Computed values

| compound | symmetry | case | method | remark | result | expt. |
|---|---|---|---|---|---|---|
| rhombohedral SrGeH6 | R-3m, rhombohedral | - | SOGGA | - | C33 157.2 GPa; C44 8.55 GPa; Voigt-Reuss-Hill Poisson ratio ν_VRH 0.284; longitudinal acoustic velocity (polycrystalline average) 4.605 km s⁻¹; transverse wave speed c_T in a polycrystalline solid 2.530 km s⁻¹; θ_D from elastic constants 391.8 K | - |
| tetragonal SrRu2Ge2 | I4/mmm, tetragonal | - | DFT (PBEsol) | - | C33 120.6 GPa; C44 55.52 GPa; Voigt-Reuss-Hill Poisson ratio ν_VRH 0.247; longitudinal acoustic velocity (polycrystalline average) 4.636 km s⁻¹; transverse wave speed c_T in a polycrystalline solid 2.686 km s⁻¹; θ_D from elastic constants 334.1 K | - |
| rhombohedral Mg3Al2S6 | R3, rhombohedral | constrained to the Mg3Al2Se6 lattice | DFT (PBEsol) | - | C33 57.14 GPa; C44 17.46 GPa; Voigt-Reuss-Hill Poisson ratio ν_VRH 0.202; longitudinal acoustic velocity (polycrystalline average) 5.319 km s⁻¹; transverse wave speed c_T in a polycrystalline solid 3.249 km s⁻¹; θ_D from elastic constants 360.3 K | - |
| trigonal BaAt2 | P-3m1, trigonal | - | HSE06+D3 | - | C33 8.39 GPa; C44 2.43 GPa; Voigt-Reuss-Hill Poisson ratio ν_VRH 0.295 | - |
| rhombohedral BaAl2GeO6 | R-3, rhombohedral | - | DFT (r2SCAN) | - | C33 216.4 GPa; C44 22.57 GPa; Voigt-Reuss-Hill Poisson ratio ν_VRH 0.293 | - |
| tetragonal Rb2GeH5F | I4mm, tetragonal | - | hybrid DFT (HSE06) | - | C33 23.34 GPa; C44 7.79 GPa; Voigt-Reuss-Hill Poisson ratio ν_VRH 0.287; longitudinal acoustic velocity (polycrystalline average) 2.979 km s⁻¹; transverse wave speed c_T in a polycrystalline solid 1.628 km s⁻¹; θ_D from elastic constants 213.8 K | - |
| tetragonal Ni2CuIn | P4/mmm, tetragonal | - | DFT (r2SCAN) | - | C33 206.3 GPa; C44 104.9 GPa; Voigt-Reuss-Hill Poisson ratio ν_VRH 0.315; longitudinal acoustic velocity (polycrystalline average) 5.160 km s⁻¹; transverse wave speed c_T in a polycrystalline solid 2.683 km s⁻¹; θ_D from elastic constants 380.6 K | - |
| rhombohedral Y4Cu2ZnGa | R-3m, rhombohedral | - | DFT (r2SCAN) | - | C33 120.6 GPa; C44 33.55 GPa; Voigt-Reuss-Hill Poisson ratio ν_VRH 0.284; longitudinal acoustic velocity (polycrystalline average) 4.496 km s⁻¹; transverse wave speed c_T in a polycrystalline solid 2.467 km s⁻¹; θ_D from elastic constants 292.8 K | - |
| tetragonal Rb5CuO2Te | P4/mmm, tetragonal | constrained to the Cs5CuO2Te lattice | DFT (PBEsol) | - | C33 24.22 GPa; C44 5.76 GPa; Voigt-Reuss-Hill Poisson ratio ν_VRH 0.239; longitudinal acoustic velocity (polycrystalline average) 2.496 km s⁻¹; transverse wave speed c_T in a polycrystalline solid 1.461 km s⁻¹; θ_D from elastic constants 145.5 K | - |
| trigonal SrCd2Sb2 | P-3m1, trigonal | constrained to the SrCd2As2 lattice | DFT (r2SCAN) | - | C33 113.6 GPa; C44 15.01 GPa; Voigt-Reuss-Hill Poisson ratio ν_VRH 0.379; longitudinal acoustic velocity (polycrystalline average) 4.031 km s⁻¹; transverse wave speed c_T in a polycrystalline solid 1.778 km s⁻¹; θ_D from elastic constants 201.9 K | - |
| Ti2V2C3N | R-3m | - | hybrid DFT (HSE06) | - | C33 597.6 GPa; C44 239.1 GPa; Voigt-Reuss-Hill Poisson ratio ν_VRH 0.209; longitudinal acoustic velocity (polycrystalline average) 10.55 km s⁻¹; transverse wave speed c_T in a polycrystalline solid 6.400 km s⁻¹; θ_D from elastic constants 1007 K | Ti2V2C3N (alloy, Fm-3m): Poisson's ratio = 0.2 (sound velocity) |
| WPt4Ag3 | I4/mmm | - | DFT (r2SCAN) | - | C33 240.1 GPa; C44 79.53 GPa; Voigt-Reuss-Hill Poisson ratio ν_VRH 0.338; longitudinal acoustic velocity (polycrystalline average) 4.062 km s⁻¹; transverse wave speed c_T in a polycrystalline solid 2.010 km s⁻¹; θ_D from elastic constants 266.6 K | - |
| tetragonal Ru2PtNiN | P4/mmm, tetragonal | at 10 GPa | DFT (PBEsol) | - | C33 476.5 GPa; C44 110.7 GPa; Voigt-Reuss-Hill Poisson ratio ν_VRH 0.336; longitudinal acoustic velocity (polycrystalline average) 6.168 km s⁻¹; transverse wave speed c_T in a polycrystalline solid 3.066 km s⁻¹; θ_D from elastic constants 452.8 K | - |
| tetragonal W3Si2 | P4/mbm, tetragonal | - | hybrid DFT (HSE06) | - | C33 370.3 GPa; C44 175.5 GPa; Voigt-Reuss-Hill Poisson ratio ν_VRH 0.337; longitudinal acoustic velocity (polycrystalline average) 5.393 km s⁻¹; transverse wave speed c_T in a polycrystalline solid 2.677 km s⁻¹; θ_D from elastic constants 369.5 K | - |
| trigonal LiNiO6I | P312, trigonal | - | DFT (PBEsol) | - | C33 73.15 GPa; C44 10.64 GPa; Voigt-Reuss-Hill Poisson ratio ν_VRH 0.297 | - |
| rhombohedral Mg4Pt2PdAg | R-3m, rhombohedral | - | DFT (PBEsol) | - | C33 202.4 GPa; C44 26.38 GPa; Voigt-Reuss-Hill Poisson ratio ν_VRH 0.380; longitudinal acoustic velocity (polycrystalline average) 3.999 km s⁻¹; transverse wave speed c_T in a polycrystalline solid 1.758 km s⁻¹; θ_D from elastic constants 235.0 K | - |
| CaAl2As2 | P63/mmc | on the lattice of CaTl2As2 | DFT (r2SCAN) | - | C33 68.44 GPa; C44 24.76 GPa; Voigt-Reuss-Hill Poisson ratio ν_VRH 0.072; longitudinal acoustic velocity (polycrystalline average) 4.626 km s⁻¹; transverse wave speed c_T in a polycrystalline solid 3.142 km s⁻¹; θ_D from elastic constants 333.9 K | - |
| Pd7Cu | I4/mmm | on the lattice of Ag7Cu | DFT (PBEsol) | - | C33 124.0 GPa; C44 47.21 GPa; Voigt-Reuss-Hill Poisson ratio ν_VRH 0.345; longitudinal acoustic velocity (polycrystalline average) 3.646 km s⁻¹; transverse wave speed c_T in a polycrystalline solid 1.774 km s⁻¹; θ_D from elastic constants 235.3 K | - |
| hexagonal Nb2RuCu3 | P6_3/mmc, hexagonal | - | DFT (PBEsol) | - | C33 328.5 GPa; C44 71.00 GPa; Voigt-Reuss-Hill Poisson ratio ν_VRH 0.358; longitudinal acoustic velocity (polycrystalline average) 5.544 km s⁻¹; transverse wave speed c_T in a polycrystalline solid 2.605 km s⁻¹; θ_D from elastic constants 364.2 K | - |
| trigonal PbH2S2 | P-3m1, trigonal | - | DFT-LDA | - | C33 25.21 GPa; C44 9.21 GPa; Voigt-Reuss-Hill Poisson ratio ν_VRH 0.366 | - |
| rhombohedral Zr2V2C3N | R-3m, rhombohedral | constrained to the Ti2V2C3N lattice | hybrid DFT (HSE06) | - | C33 677.2 GPa; C44 333.5 GPa; Voigt-Reuss-Hill Poisson ratio ν_VRH 0.294; longitudinal acoustic velocity (polycrystalline average) 10.27 km s⁻¹; transverse wave speed c_T in a polycrystalline solid 5.545 km s⁻¹; θ_D from elastic constants 881.7 K | - |
| rhombohedral Rh4PdSi2 | R-3m, rhombohedral | - | DFT (PBEsol) | - | C33 227.8 GPa; C44 93.68 GPa; Voigt-Reuss-Hill Poisson ratio ν_VRH 0.402; longitudinal acoustic velocity (polycrystalline average) 5.379 km s⁻¹; transverse wave speed c_T in a polycrystalline solid 2.177 km s⁻¹; θ_D from elastic constants 305.4 K | - |
| tetragonal Mg2InBi5 | I4/mmm, tetragonal | - | DFT (r2SCAN) | doubtful: it relaxed to a cell whose proportions differ from the given one's by over 8% | C33 49.69 GPa; C44 10.49 GPa; Voigt-Reuss-Hill Poisson ratio ν_VRH 0.437; longitudinal acoustic velocity (polycrystalline average) 2.552 km s⁻¹; transverse wave speed c_T in a polycrystalline solid 0.855 km s⁻¹; θ_D from elastic constants 94.57 K | - |
| trigonal Si2Ge3C | P3m1, trigonal | - | DFT (PBEsol) | - | C33 221.2 GPa; C44 49.40 GPa; Voigt-Reuss-Hill Poisson ratio ν_VRH 0.277; calculated Vickers hardness (empirical relation) 7.082 GPa; longitudinal acoustic velocity (polycrystalline average) 5.862 km s⁻¹; transverse wave speed c_T in a polycrystalline solid 3.258 km s⁻¹ | - |